| compound | symmetry | system | theory | result | experiment |
|---|---|---|---|---|---|
| tetragonal zircon bismuth vanadate | I4_1/amd, tetragonal | Li-for-vanadium substitution (Li(V)), 12.5% Li substitution | r2SCANh | calculated largest energy gap near the Fermi level 1.119 eV; calculated E_gap (HOMO-LUMO) 0.916 eV; total spin magnetic moment of the cell 2 Bohr magnetons; highest spin moment of any atom 0.373 Bohr magnetons | - |
| phosphorus | Amm2, orthorhombic | - | GW (G0W0@r2SCAN) | calculated largest energy gap near the Fermi level 1.544 eV; calculated E_gap (HOMO-LUMO) 1.544 eV | P (black phosphorus (orthorhombic), Cmce): band gap 0.33 eV (4.4 K, scanning tunneling spectroscopy) |